Simulation summary

At the DFT-r2SCAN level, Mn2InSn (P4/mmm) (remark: not the ground state) shows a net magnetic moment μ of 1.96 μB per atom.

According to PBEsol+D3(BJ), GaPSiS (#156) has a calculated VBM–CBM gap of 0.23 eV.

At the PET-OMat-S (machine-learned potential) level, TiAl3 (#2) shows a volume per atom of 15.8 A^3/atom.

According to DFT-r2SCAN, Ag2HgSnSe4 (#121) has a volume per atom of 28.2 A^3/atom. As measured, Ag2HgSnSe4 (Pmn21) has a volume of 27.13 Å³/atom (diffraction).